Relaxed structures from a DFT study of interstitial Mn in PbTiO3 (P4mm)

They can include metastable forms and reference structures, such as a clean host or a free molecule. Learned potentials proposed many of the starting structures, and made any amorphous part.

A periodic cell (MnO36Pb12Ti12, charge +3, atomic moments summing to 3.8 μB), relaxed in r2SCAN with forces of up to 0.43 eV/Å left:
61
Lattice="7.6846 -3.8423 4.4826 3.8423 7.6846 -4.4826 -3.8423 7.6846 4.4826" pbc="T T T"
Mn 3.85 7.684 -2.659
O 3.843 5.826 -2.645
Ti 5.849 5.671 -2.28
O 1.903 1.915 -0.616
O 5.854 5.649 -0.525
O 1.842 5.665 -0.51
O 1.835 9.688 -0.504
Pb -0.011 11.569 0.04
Pb 0.021 3.806 0.084
Pb 3.864 3.846 0.11
Pb 7.682 3.827 0.072
Pb 0.004 7.678 0.098
Pb 7.687 7.668 0.084
Pb 3.834 11.523 0.073
Pb 3.825 7.639 0.309
O 5.779 0.038 1.654
O 3.839 1.891 1.742
O 7.688 1.942 1.717
O 5.746 3.826 1.736
O 3.836 5.749 1.722
O 7.687 5.723 1.721
O 0.015 5.766 1.721
O 1.93 7.683 1.709
O 5.762 7.654 1.674
O 0.007 9.597 1.696
O 3.828 9.61 1.651
O 1.901 11.538 1.691
O 1.865 0.003 1.849
O 1.897 3.835 1.779
O 9.673 3.842 1.848
O 0.004 1.857 1.859
Ti 1.897 9.616 2.136
Ti 5.738 9.575 2.059
Ti 9.515 1.837 2.22
Ti 5.774 1.923 2.188
Ti 5.769 5.729 2.175
Ti 1.903 5.769 2.188
Ti 9.512 5.841 2.228
Ti 2.013 2.006 2.256
O 5.793 -1.93 3.836
O 5.803 9.649 3.822
O 5.793 1.882 3.948
O -1.951 5.793 3.872
O 5.791 5.777 3.934
O 1.93 9.63 3.897
O 1.996 1.972 4.015
O 1.922 5.806 3.952
Pb 3.873 3.869 4.487
Pb -0.027 7.723 4.534
Pb 3.815 7.705 4.533
O 5.772 -0.019 6.194
O 3.853 1.947 6.196
O 5.718 3.848 6.215
O 1.972 3.863 6.194
O 3.852 5.749 6.19
O -0.013 5.795 6.155
O 5.781 7.708 6.163
Ti 5.814 1.897 6.594
Ti 1.896 5.838 6.556
Ti 5.814 5.807 6.587
Pb 3.799 3.852 8.025

A periodic cell (MnO36Pb12Ti12, charge +1, atomic moments summing to 2 μB), relaxed in r2SCAN with forces of up to 0.16 eV/Å left:
61
Lattice="7.6846 -3.8423 4.4826 3.8423 7.6846 -4.4826 -3.8423 7.6846 4.4826" pbc="T T T"
O 3.843 5.789 -2.632
Mn 3.84 7.678 -2.606
Ti 5.813 5.709 -2.259
O 1.882 1.906 -0.65
O 1.853 5.668 -0.508
O 5.833 5.678 -0.496
O 1.854 9.674 -0.493
Pb 0.021 3.829 0.091
Pb 7.673 3.837 0.095
Pb 0.013 7.68 0.106
Pb 7.695 7.664 0.096
Pb 3.827 11.53 0.097
Pb 0.007 11.553 0.064
Pb 3.843 3.837 0.151
Pb 3.821 7.654 0.297
O 5.766 0.023 1.634
O 3.837 1.908 1.736
O 7.687 1.917 1.687
O 5.767 3.831 1.731
O 0.007 5.747 1.699
O 7.696 5.739 1.705
O 5.78 7.669 1.722
O 0.006 9.62 1.686
O 3.831 9.615 1.724
O 1.912 11.539 1.703
O 1.886 0 1.839
O 0.001 1.879 1.848
O 1.898 3.832 1.764
O 3.837 5.74 1.777
O 1.899 7.684 1.761
O 9.635 3.841 1.858
Ti 5.763 9.606 2.065
Ti 5.776 1.916 2.157
Ti 9.551 1.866 2.214
Ti 5.784 5.741 2.175
Ti 1.897 5.758 2.197
Ti 9.553 5.81 2.231
Ti 1.899 9.628 2.158
Ti 1.971 1.967 2.257
O 5.816 -1.959 3.811
O -1.972 5.815 3.847
O 5.847 9.684 3.836
O 5.817 1.866 3.923
O 5.829 5.78 3.94
O 1.9 9.65 3.926
O 1.952 1.936 4.017
O 1.875 5.79 3.962
Pb 3.862 3.855 4.521
Pb 3.836 7.709 4.547
Pb -0.015 7.719 4.553
O 3.861 1.917 6.105
O 5.771 3.845 6.125
O 1.921 3.859 6.103
O 3.85 5.783 6.09
O 5.771 7.702 6.139
O 5.768 -0.016 6.178
O -0.016 5.788 6.156
Ti 1.904 5.804 6.521
Ti 5.794 5.799 6.54
Ti 5.792 1.903 6.56
Pb 3.838 3.872 8.173

A periodic cell (MnO36Pb12Ti12, charge +5, atomic moments summing to 2 μB), relaxed in r2SCAN with forces of up to 0.14 eV/Å left:
61
Lattice="7.6846 -3.8423 4.4826 3.8423 7.6846 -4.4826 -3.8423 7.6846 4.4826" pbc="T T T"
Ti 5.901 5.7 -2.392
O 3.89 5.983 -2.352
O 2.148 7.733 -2.36
Mn 4.026 7.863 -2.172
Ti 1.888 5.748 -2.116
O 5.207 8.968 -1.119
O 5.993 5.711 -0.614
O 1.893 9.808 -0.519
O 1.947 1.977 -0.401
O 1.832 5.705 -0.354
Pb 4.018 3.994 -0.013
Pb 7.634 7.679 -0.002
Pb 3.868 11.462 -0.011
Pb 7.7 3.877 0.056
Pb -0.012 7.704 0.146
Pb 0.024 11.521 0.068
Pb 3.8 7.662 0.509
O 1.761 -0.081 1.406
O -0.1 1.802 1.487
O 5.83 0.055 1.658
O 3.861 1.878 1.738
Ti 2.049 2.007 1.679
O 5.748 3.865 1.7
O 7.705 5.747 1.728
O 3.857 5.762 1.688
O 5.731 7.677 1.688
O 3.859 9.597 1.66
O 1.915 11.554 1.698
O 7.76 2.015 1.794
O 1.885 3.817 1.842
O -0.01 5.794 1.783
O 1.945 7.712 1.757
O 0.008 9.602 1.804
Ti 5.814 1.956 2.153
Ti 1.875 5.722 2.165
Ti 5.819 5.731 2.196
Ti 9.525 5.882 2.197
Ti 5.805 9.633 2.185
Ti 1.909 9.665 2.18
Ti -1.855 9.678 2.265
O 5.689 -1.919 3.817
O 5.826 1.947 3.92
O -2.028 5.661 3.906
O 1.976 5.82 3.928
O 1.991 9.685 3.936
O 5.867 9.673 3.937
O 5.79 5.763 3.953
Pb 0.185 7.636 4.43
Pb 7.557 0.112 4.482
Pb 3.938 3.936 4.588
Pb 3.927 7.731 4.65
O 5.776 0.018 6.134
O 0.032 5.828 6.05
O 3.817 1.917 6.153
O 1.946 3.839 6.173
O 5.716 3.881 6.319
O 3.904 5.781 6.259
O 5.844 7.737 6.327
Ti 1.925 5.812 6.545
Ti 5.753 1.909 6.637
Pb 3.835 3.902 8.321

A periodic cell (MnO36Pb12Ti12, charge +5, atomic moments summing to 3.8 μB), relaxed in r2SCAN:
61
Lattice="7.6846 -3.8423 4.4826 3.8423 7.6846 -4.4826 -3.8423 7.6846 4.4826" pbc="T T T"
O 3.835 5.841 -2.58
Mn 3.843 7.685 -2.46
Ti 5.862 5.668 -2.282
O 1.838 1.92 -0.57
O 1.794 5.616 -0.473
O 5.895 5.586 -0.527
O 1.762 9.75 -0.489
Pb 7.703 7.683 0.05
Pb 3.835 11.548 0.044
Pb 0.01 3.803 0.11
Pb 3.874 3.824 0.085
Pb 7.691 3.812 0.069
Pb -0.02 7.682 0.084
Pb -0.037 11.549 0.071
Pb 3.829 7.65 0.317
O 3.84 9.594 1.541
O 3.841 5.771 1.595
O 1.976 7.687 1.615
O 5.725 7.661 1.582
O 5.784 0.032 1.671
O 3.845 1.881 1.717
O 7.692 1.955 1.708
O 5.733 3.819 1.723
O 7.692 5.728 1.685
O 0.003 5.791 1.747
O -0.011 9.58 1.724
O 1.9 11.54 1.663
O 1.902 3.834 1.759
O 1.844 0 1.92
O 0.001 1.844 1.934
O 9.683 3.841 1.926
Ti 5.772 9.608 2
Ti 5.787 5.712 2.109
Ti 1.887 5.754 2.133
Ti 1.879 9.63 2.083
Ti 5.774 1.916 2.186
Ti 9.503 5.854 2.241
Ti 9.504 1.826 2.255
Ti 2.031 2.01 2.259
O 1.979 9.623 3.844
O 5.823 9.654 3.783
O 5.835 -1.962 3.864
O -2.007 5.779 3.898
O 1.973 5.827 3.896
O 5.78 5.795 3.872
O 5.789 1.897 3.951
O 2.063 2.027 4.019
Pb 3.893 3.892 4.521
Pb 0.003 7.713 4.537
Pb 3.804 7.697 4.534
O 0.002 5.796 6.147
O 5.78 -0.013 6.199
O 3.856 1.918 6.182
O 1.975 3.87 6.203
O 3.853 5.769 6.177
O 5.782 7.704 6.179
O 5.689 3.851 6.256
Ti 5.794 1.903 6.612
Ti 1.919 5.83 6.575
Ti 5.783 5.796 6.631
Pb 3.788 3.814 8.146

A periodic cell (MnO36Pb12Ti12, charge +7, atomic moments summing to 3.8 μB), relaxed in r2SCAN:
61
Lattice="7.6846 -3.8423 4.4826 3.8423 7.6846 -4.4826 -3.8423 7.6846 4.4826" pbc="T T T"
O 3.807 5.82 -2.446
Mn 3.825 7.652 -2.351
Ti 5.87 5.665 -2.212
O 1.466 2.271 -0.595
O 1.454 5.336 -0.5
O 5.882 5.541 -0.463
O 1.638 9.831 -0.432
Pb 7.628 3.784 0.008
Pb 3.851 3.835 0.109
Pb -0.033 7.71 0.135
Pb 3.788 11.533 0.068
Pb -0.026 11.622 0.099
Pb -0.024 3.819 0.225
Pb 3.833 7.668 0.408
O 5.742 0.064 1.459
O 7.725 1.892 1.548
O 7.756 5.782 1.627
O 5.731 7.641 1.554
O 3.873 9.61 1.639
O 3.81 5.742 1.679
O 1.961 7.685 1.654
O 1.835 11.543 1.696
O 3.827 1.928 1.826
O 1.705 3.823 1.764
O 5.83 3.8 1.765
O -0.046 5.87 1.837
O -0.072 9.525 1.884
Ti 5.863 9.578 1.946
O 1.832 -0.001 2.001
O -0.024 1.801 2.022
Ti 5.839 1.875 2.11
O 9.655 3.816 2.089
Ti 5.841 5.704 2.082
Ti 1.825 9.644 2.141
Ti 9.447 1.792 2.244
Ti 1.844 5.76 2.215
Ti 9.496 5.828 2.298
Ti 2.004 2.005 2.353
O 6.062 9.488 3.744
O 6.212 -1.564 3.754
O 5.94 5.873 3.841
O 6.13 1.569 3.855
O 1.954 9.714 3.895
O -2.165 5.631 3.953
O 1.91 5.758 3.973
O 2.011 2.093 4.109
Pb 3.895 7.725 4.339
Pb 3.947 -0.041 4.456
Pb 3.892 3.912 4.513
Pb -0.049 7.722 4.605
O 3.894 5.904 5.929
O 3.935 1.772 6.041
O 5.863 7.727 6.049
O 5.979 -0.042 6.133
O 0.038 5.774 6.244
O 2.188 3.891 6.368
O 5.538 3.877 6.468
Ti 2.019 5.922 6.452
Ti 5.702 5.866 6.62
Ti 5.747 1.926 6.67
Pb 3.714 3.89 8.238

A periodic cell (MnO36Pb12Ti12, charge +2, atomic moments summing to 2.9 μB), relaxed in r2SCAN with forces of up to 0.35 eV/Å left:
61
Lattice="7.6846 -3.8423 4.4826 3.8423 7.6846 -4.4826 -3.8423 7.6846 4.4826" pbc="T T T"
O 3.844 5.809 -2.635
Mn 3.843 7.681 -2.644
Ti 5.834 5.687 -2.263
O 1.893 1.909 -0.652
O 1.858 5.66 -0.507
O 5.837 5.665 -0.505
O 1.853 9.677 -0.493
Pb 0.019 3.801 0.092
Pb 3.853 3.836 0.134
Pb 7.689 3.835 0.089
Pb 0.01 7.682 0.101
Pb 7.694 7.666 0.092
Pb 3.835 11.53 0.085
Pb 0.002 11.576 0.054
Pb 3.821 7.649 0.289
O 5.768 0.033 1.635
O 7.694 1.93 1.705
O 5.764 3.824 1.737
O 0.009 5.742 1.699
O 7.696 5.72 1.721
O 5.783 7.661 1.715
O 0.008 9.625 1.681
O 3.828 9.626 1.709
O 1.903 11.549 1.701
O 1.872 0.002 1.841
O 3.832 1.896 1.751
O 1.89 3.824 1.779
O 3.833 5.726 1.774
O 1.896 7.685 1.758
O -0.001 1.866 1.852
O 9.654 3.838 1.862
Ti 5.755 9.598 2.062
Ti 9.533 1.845 2.221
Ti 5.775 1.916 2.174
Ti 5.769 5.743 2.183
Ti 1.897 5.769 2.196
Ti 9.529 5.826 2.236
Ti 1.901 9.619 2.155
Ti 1.988 1.985 2.261
O 5.815 -1.949 3.808
O -1.966 5.814 3.841
O 5.837 9.677 3.825
O 5.811 1.864 3.932
O 5.813 5.782 3.942
O 1.907 9.649 3.917
O 1.955 1.937 4.018
O 1.884 5.804 3.958
Pb 3.861 3.861 4.51
Pb -0.033 7.719 4.546
Pb 3.825 7.705 4.531
O 3.861 1.919 6.113
O 5.764 3.849 6.137
O 1.927 3.867 6.11
O 3.854 5.787 6.104
O 5.784 7.714 6.146
O 5.773 -0.027 6.185
O -0.02 5.803 6.16
Ti 1.909 5.812 6.528
Ti 5.803 5.798 6.548
Ti 5.798 1.906 6.562
Pb 3.833 3.861 8.186

A periodic cell (MnO36Pb12Ti12, charge +4, atomic moments summing to 2.9 μB), relaxed in r2SCAN:
61
Lattice="7.6846 -3.8423 4.4826 3.8423 7.6846 -4.4826 -3.8423 7.6846 4.4826" pbc="T T T"
O 3.839 5.843 -2.604
Mn 3.847 7.689 -2.503
Ti 5.861 5.673 -2.28
O 1.862 1.877 -0.568
O 5.875 5.63 -0.525
O 1.824 5.657 -0.476
O 1.797 9.712 -0.49
Pb 3.823 11.539 0.039
Pb 0.011 3.803 0.099
Pb 3.861 3.829 0.081
Pb 7.667 3.808 0.064
Pb -0.022 7.683 0.083
Pb 7.711 7.682 0.058
Pb -0.035 11.549 0.055
Pb 3.836 7.645 0.299
O 3.837 9.584 1.549
O 3.842 5.778 1.61
O 1.974 7.684 1.61
O 5.73 7.66 1.592
O 5.79 0.031 1.675
O 3.845 1.876 1.732
O 7.693 1.951 1.726
O 5.731 3.819 1.719
O 7.691 5.732 1.704
O 0.008 5.792 1.741
O -0.007 9.575 1.721
O 1.916 11.536 1.686
O 1.914 3.836 1.777
O 1.848 0.003 1.901
O 0.005 1.849 1.911
O 9.687 3.843 1.89
Ti 5.761 9.603 2.006
Ti 5.785 5.712 2.118
Ti 1.889 5.76 2.137
Ti 1.88 9.621 2.088
Ti 5.775 1.915 2.193
Ti 9.506 5.852 2.241
Ti 9.507 1.827 2.254
Ti 2.031 2.006 2.262
O 1.973 9.587 3.847
O 5.801 9.653 3.783
O 5.82 -1.952 3.864
O -1.979 5.822 3.897
O 5.772 5.795 3.875
O 1.966 5.854 3.899
O 5.789 1.889 3.953
O 2.039 1.991 4.022
Pb 3.875 3.899 4.505
Pb -0.001 7.716 4.53
Pb 3.816 7.698 4.54
O 5.783 -0.009 6.218
O 3.853 1.928 6.203
O 5.705 3.85 6.222
O 1.966 3.87 6.2
O -0.001 5.802 6.155
O 3.851 5.757 6.202
O 5.789 7.7 6.207
Ti 5.797 1.916 6.615
Ti 1.913 5.834 6.579
Ti 5.784 5.786 6.636
Pb 3.748 3.811 8.121

A periodic cell (MnO36Pb12Ti12, charge +6, atomic moments summing to 1.1 μB), relaxed in r2SCAN with forces of up to 0.34 eV/Å left:
61
Lattice="7.6846 -3.8423 4.4826 3.8423 7.6846 -4.4826 -3.8423 7.6846 4.4826" pbc="T T T"
Ti 5.924 5.701 -2.403
O 3.897 6.054 -2.333
O 2.203 7.739 -2.308
Ti 1.88 5.731 -2.107
Mn 4.042 7.887 -2.094
O 5.168 8.935 -1.126
O 6.007 5.714 -0.624
O 1.889 9.839 -0.521
O 1.961 1.986 -0.415
O 1.832 5.675 -0.346
Pb 7.704 3.864 0.047
Pb 4.045 3.998 -0.026
Pb 7.637 7.676 0.025
Pb 0.013 11.524 0.045
Pb 3.871 11.479 0.01
Pb -0.011 7.698 0.15
Pb 3.789 7.648 0.534
O 1.729 -0.068 1.401
O -0.097 1.758 1.467
O 5.842 0.056 1.645
Ti 2.067 2.011 1.594
O 3.856 1.864 1.738
O 5.752 3.862 1.706
O 3.853 5.741 1.684
O 7.701 5.731 1.749
O 1.933 7.705 1.747
O 5.728 7.672 1.69
O 3.859 9.607 1.653
O 1.887 11.563 1.709
O 7.764 2.023 1.811
O -0.018 5.789 1.779
O 0.012 9.597 1.787
O 1.851 3.796 1.857
Ti 5.811 1.952 2.15
Ti 1.864 5.702 2.151
Ti 5.809 5.722 2.218
Ti 9.512 5.899 2.201
Ti 5.798 9.641 2.197
Ti -1.847 9.676 2.242
Ti 1.908 9.664 2.175
O 5.674 -1.886 3.822
O 5.815 1.924 3.92
O -2.016 5.662 3.91
O 1.952 5.806 3.919
O 1.98 9.699 3.932
O 5.873 9.694 3.949
O 5.799 5.749 3.976
Pb 0.226 7.627 4.393
Pb 7.53 0.115 4.467
Pb 3.931 3.938 4.571
Pb 3.933 7.738 4.614
O 0.036 5.838 6.042
O 5.778 0.015 6.13
O 3.812 1.912 6.156
O 1.95 3.842 6.18
O 5.708 3.88 6.327
O 3.91 5.796 6.261
O 5.867 7.743 6.322
Ti 1.933 5.819 6.548
Ti 5.753 1.915 6.637
Pb 3.848 3.891 8.337

A periodic cell (MnO36Pb12Ti12, charge +4, atomic moments summing to 2.9 μB), relaxed in r2SCAN with forces of up to 0.12 eV/Å left:
61
Lattice="7.6846 -3.8423 4.4826 3.8423 7.6846 -4.4826 -3.8423 7.6846 4.4826" pbc="T T T"
O 3.851 5.793 -2.84
Ti 5.783 5.903 -2.551
Ti 1.952 9.693 -2.132
O 5.781 5.741 -0.687
O 1.912 2.11 -0.594
Mn 5.781 3.875 -0.618
O 1.915 5.616 -0.569
O 1.918 9.68 -0.351
Pb 0.074 0.134 0.092
Pb 8.235 3.941 0.147
Pb 3.903 7.626 0.101
Pb 3.332 3.864 0.168
Pb 7.729 7.714 0.162
O 5.789 3.878 1.28
O 5.777 0.098 1.639
O 7.739 2.02 1.641
O -0.015 9.642 1.629
O 3.857 9.588 1.63
O 1.923 0.094 1.73
O 3.807 2.039 1.692
O 3.81 5.712 1.695
O 7.755 5.725 1.725
O 1.925 7.673 1.726
O 5.783 7.658 1.708
O -0.017 1.976 1.828
O 1.833 3.878 1.751
O 9.693 3.894 1.754
O -0.045 5.787 1.803
Ti 1.918 9.532 1.893
Ti 5.784 1.977 2.037
O 1.956 11.568 1.975
Ti 9.631 1.891 2.136
Ti 5.779 5.767 2.079
Ti 5.771 9.663 2.084
Ti 1.879 5.814 2.238
Ti 1.903 1.948 2.272
Ti -1.937 5.822 2.315
O 5.767 -1.943 3.837
O 5.798 2.079 3.79
O 5.787 5.627 3.829
O 1.924 9.708 3.775
O 5.753 9.759 3.874
O 1.954 1.927 4.024
O 1.918 5.822 3.991
O -1.941 5.808 4.1
Pb 7.586 7.732 4.515
Pb 0.045 7.81 4.545
Pb 3.849 7.756 4.522
Pb 7.519 0.05 4.644
Pb 7.583 3.798 4.564
Pb 0.094 3.89 4.565
Pb 3.902 3.854 4.578
O 3.853 5.824 6.136
O 0.011 5.852 6.096
O 5.763 7.722 6.084
O 3.863 1.938 6.229
O 1.903 3.886 6.161
O 5.73 0.037 6.335
O 5.752 3.871 6.263
Ti 1.942 5.818 6.521
Ti 5.755 5.806 6.586

A periodic cell (MnO36Pb12Ti12, charge +4, atomic moments summing to 2.9 μB), relaxed in r2SCAN with forces of up to 0.18 eV/Å left:
61
Lattice="7.6846 -3.8423 4.4826 3.8423 7.6846 -4.4826 -3.8423 7.6846 4.4826" pbc="T T T"
O 3.831 5.68 -2.798
Ti 5.753 5.689 -2.402
O 5.746 5.737 -0.636
O 1.978 5.836 -0.562
O 1.837 9.561 -0.599
O 1.791 2.031 -0.378
Pb 3.844 4.011 -0.215
Pb 7.757 3.914 0.002
Pb 7.588 7.713 0.008
Pb 3.787 7.689 0.091
Pb 0.015 11.41 0.139
Pb 3.864 11.415 0.091
Pb -0.004 7.696 0.155
O 3.83 1.834 1.281
O 1.843 -0.075 1.567
O 5.811 -0.078 1.626
O 9.671 3.845 1.642
Ti 1.752 1.752 1.678
Ti 5.887 1.763 1.689
O -0.053 2.052 1.686
O 0.005 5.631 1.707
O 7.593 5.579 1.726
O 3.836 5.984 1.683
O 1.835 7.71 1.721
O 5.841 7.695 1.742
O 3.862 9.549 1.75
O 1.96 11.449 1.73
O 7.685 2.022 1.771
O 2.343 3.839 1.78
O 5.316 3.83 1.791
O -0.013 9.625 1.89
Ti 9.496 5.735 2.124
Ti 1.956 5.752 2.136
Ti 9.616 1.939 2.15
Ti -1.913 5.657 2.241
Ti 5.716 5.76 2.169
Ti 5.761 9.526 2.256
Ti 1.966 9.569 2.262
Ti -1.882 9.658 2.327
Mn 3.818 2.966 2.705
O 2.41 1.984 3.456
O 5.227 1.953 3.468
O 5.692 -1.913 3.929
O 1.934 5.766 3.902
O 5.728 5.768 3.946
O -1.868 5.59 3.995
O 5.744 9.557 4.02
O 2.05 9.599 4.055
Pb 0.028 7.437 4.391
Pb 7.482 0.006 4.496
Pb 3.988 7.514 4.491
Pb 7.56 11.335 4.484
Pb 3.909 3.947 5.048
O 5.64 -0.017 6.132
O -0.001 5.738 6.13
O 3.848 1.974 6.287
O 1.917 3.812 6.258
O 3.855 5.736 6.302
O 5.695 7.666 6.298
O 5.789 3.827 6.357
Ti 1.853 5.736 6.649

A periodic cell (MnO69Pb23Ti23, charge +3, atomic moments summing to 3.8 μB), relaxed in r2SCAN:
116
Lattice="-11.5269 3.8423 0 0 -11.5269 4.4826 -3.8423 7.6846 8.9651" pbc="T T T"
O -5.775 0.005 1.643
O -3.85 -1.888 1.666
O -9.63 0 1.662
O -7.687 1.945 1.662
O -3.841 1.897 1.661
O -1.856 -0.001 1.778
O -11.53 1.984 1.784
Mn -11.525 3.841 1.779
O -9.667 3.841 1.781
Ti -9.618 -1.93 2.111
Ti -5.791 -1.914 2.117
Ti -5.765 1.916 2.117
Ti -2.019 -2.008 2.171
Ti -9.52 1.827 2.164
Ti -2.012 2.005 2.171
O -9.609 -5.771 3.821
O -5.772 -5.789 3.874
O -1.896 -5.786 3.871
O -9.631 -1.953 3.871
O -2.004 -1.997 3.921
O -5.782 -1.934 3.876
O -9.533 1.843 3.914
O -5.765 1.905 3.873
O -2.005 1.98 3.92
O -9.537 5.835 3.923
Pb -7.657 -7.675 4.52
Pb -3.858 -7.655 4.541
Pb -11.525 -3.821 4.524
Pb -3.858 -3.856 4.593
Pb -7.65 -3.821 4.556
Pb -11.532 -0.015 4.579
Pb -7.673 -0.027 4.589
Pb -3.869 -0.025 4.586
Pb -7.697 3.804 4.556
Pb -3.856 3.826 4.562
Pb -11.54 3.824 4.745
O -5.752 -7.695 6.142
O -9.617 3.838 6.15
O -5.769 3.818 6.142
O -7.698 5.765 6.145
O -13.449 7.672 6.148
O -1.898 -7.691 6.159
O -7.677 -5.799 6.161
O -3.832 -5.785 6.176
O -5.772 -3.864 6.181
O -1.921 -3.854 6.187
O -9.625 -3.85 6.155
O -11.526 -1.933 6.151
O -7.691 -1.948 6.173
O -3.855 -1.94 6.194
O -9.61 -0.009 6.179
O -5.768 -0.019 6.184
O -11.531 1.925 6.163
O -7.684 1.913 6.173
O -3.854 1.913 6.166
O -13.448 3.831 6.163
O -11.534 5.746 6.151
O -11.525 -5.828 6.268
Ti -5.812 5.708 6.549
Ti -5.741 -5.782 6.63
Ti -1.907 -5.759 6.628
Ti -9.611 -1.911 6.618
Ti -5.774 -1.935 6.643
Ti -1.942 -1.944 6.628
Ti -9.588 1.903 6.609
Ti -5.767 1.901 6.618
Ti -13.477 5.769 6.602
Ti -9.602 5.786 6.593
Ti -9.512 -5.677 6.654
O -5.744 5.782 8.312
O -13.46 9.624 8.318
O -5.759 -5.779 8.39
O -13.44 -1.926 8.389
O -9.615 -1.929 8.375
O -5.762 -1.937 8.405
O -13.459 1.903 8.389
O -9.588 1.924 8.37
O -5.747 1.94 8.378
O -13.48 5.785 8.361
O -9.596 5.793 8.356
Pb -3.834 -3.839 8.932
Pb -11.513 -3.85 9.033
Pb -7.689 -3.827 9.04
Pb -11.498 0.007 9.029
Pb -7.707 0.029 9.022
Pb -3.841 0.024 9.013
Pb -7.708 3.827 9.027
Pb -3.846 3.829 8.996
Pb -11.504 3.864 9.026
Pb -11.511 7.666 9.013
Pb -7.718 7.681 8.999
O -9.612 -3.835 10.645
O -11.513 -1.911 10.615
O -7.697 -1.92 10.618
O -9.598 0.01 10.627
O -5.76 0.018 10.606
O -11.505 1.927 10.604
O -7.675 1.939 10.629
O -3.843 1.925 10.612
O -5.743 3.85 10.631
O -13.451 3.858 10.596
O -9.601 3.856 10.622
O -11.539 5.777 10.621
O -3.841 -5.727 10.668
O -5.714 -3.845 10.666
O -3.838 -1.96 10.656
O -13.488 0.002 10.659
Ti -13.399 -1.962 11.038
Ti -5.808 -1.864 11.02
Ti -13.392 1.97 11.023
Ti -9.604 -1.909 11.077
Ti -9.588 1.928 11.076
Ti -5.753 1.918 11.077
Pb -3.866 -3.834 12.432
O -9.605 -1.912 12.841
O -5.739 -1.936 12.784

A periodic cell (MnO69Pb23Ti23, charge +1, atomic moments summing to 2 μB), relaxed in r2SCAN:
116
Lattice="-11.5269 3.8423 0 0 -11.5269 4.4826 -3.8423 7.6846 8.9651" pbc="T T T"
O -3.845 -1.905 1.668
O -9.616 0.004 1.666
O -5.768 0.005 1.65
O -7.686 1.933 1.658
O -3.844 1.916 1.662
O -1.9 0.001 1.805
O -11.529 1.941 1.812
O -9.629 3.842 1.794
Mn -11.528 3.84 1.853
Ti -9.612 -1.914 2.105
Ti -5.768 -1.912 2.118
Ti -5.767 1.92 2.115
Ti -1.969 -1.962 2.204
Ti -9.562 1.878 2.193
Ti -1.967 1.963 2.191
O -9.647 -5.799 3.784
O -5.782 -5.785 3.869
O -1.897 -5.78 3.875
O -9.627 -1.943 3.867
O -5.766 -1.925 3.879
O -5.772 1.913 3.874
O -1.977 1.969 3.949
O -9.56 5.81 3.947
O -1.985 -1.976 3.964
O -9.549 1.867 3.953
Pb -7.664 -7.68 4.546
Pb -11.525 -3.819 4.543
Pb -3.857 3.826 4.546
Pb -3.844 -7.675 4.564
Pb -3.852 -3.85 4.593
Pb -7.674 -3.837 4.565
Pb -11.531 -0.006 4.594
Pb -7.679 -0.012 4.584
Pb -3.86 -0.011 4.598
Pb -7.701 3.819 4.571
Pb -11.534 3.838 4.748
O -5.763 -7.689 6.129
O -1.909 -7.689 6.144
O -7.686 -5.778 6.138
O -9.613 -3.847 6.143
O -11.527 -1.926 6.143
O -5.778 3.833 6.138
O -7.69 5.769 6.15
O -13.454 7.683 6.144
O -3.843 -5.78 6.162
O -5.773 -3.853 6.165
O -1.931 -3.856 6.185
O -7.687 -1.936 6.151
O -3.856 -1.938 6.188
O -9.598 -0.011 6.174
O -5.761 -0.005 6.172
O -11.528 1.902 6.204
O -7.679 1.909 6.17
O -3.855 1.934 6.167
O -13.472 3.841 6.206
O -9.591 3.842 6.199
O -11.529 5.778 6.201
O -11.528 -5.789 6.277
Ti -5.787 5.744 6.528
Ti -5.767 -5.778 6.607
Ti -1.916 -5.775 6.613
Ti -9.608 -1.926 6.607
Ti -5.777 -1.928 6.621
Ti -1.937 -1.938 6.63
Ti -9.588 1.906 6.622
Ti -5.767 1.92 6.614
Ti -13.471 5.78 6.615
Ti -9.594 5.786 6.614
Ti -9.564 -5.722 6.67
O -5.708 5.82 8.294
O -13.5 9.659 8.289
O -5.787 -5.789 8.367
O -13.431 -1.951 8.374
O -9.613 -1.936 8.366
O -5.786 -1.918 8.382
O -13.45 1.915 8.389
O -9.579 1.92 8.381
O -5.755 1.95 8.375
O -13.48 5.809 8.375
O -9.579 5.804 8.376
Pb -11.51 -3.854 9.049
Pb -7.694 -3.832 9.029
Pb -3.843 -3.841 8.956
Pb -11.507 0.005 9.013
Pb -7.705 0.029 9.029
Pb -3.842 0.026 9.006
Pb -3.845 3.841 9.036
Pb -11.499 3.873 9.033
Pb -11.525 7.686 9.045
Pb -7.708 7.687 9.038
Pb -7.688 3.846 9.055
O -3.843 -5.757 10.573
O -9.594 -3.832 10.648
O -5.761 -3.839 10.57
O -11.516 -1.925 10.614
O -7.695 -1.905 10.613
O -3.841 -1.911 10.555
O -13.444 0.003 10.561
O -9.611 0.006 10.623
O -5.768 0.019 10.601
O -11.511 1.934 10.591
O -7.683 1.93 10.631
O -3.843 1.921 10.616
O -5.759 3.847 10.638
O -13.441 3.862 10.586
O -9.604 3.852 10.623
O -11.527 5.775 10.62
Ti -13.425 -1.939 11.006
Ti -5.786 -1.884 10.993
Ti -13.418 1.956 10.981
Ti -9.604 -1.91 11.076
Ti -9.596 1.927 11.072
Ti -5.756 1.93 11.077
Pb -3.844 -3.821 12.632
O -5.709 -1.959 12.76
O -9.604 -1.911 12.84
